When TaNbCN (space group No. 156) (pressurized to 5 GPa) is calculated with PET-MAD-S 1.6 (machine-learned potential), the mean atomic volume is 10.7 A^3/atom.
When Hf2ZrSSe5 (space group No. 156) (+1.6% biaxial strain parallel to (0001)) is calculated with PBE+D3(BJ), the mean atomic volume is 24.5 A^3/atom.
We ran PET-OMAD-S (machine-learned potential) on Mg2GeSiN4 (space group Pc) and found that its mean atomic volume is 11.2 A^3/atom.
We ran DFT (LDA) on K2TeCl6 (space group No. 225) and found that its mean atomic volume is 25.7 A^3/atom. Experiment gives it a volume of 28.96 Å³/atom (diffraction).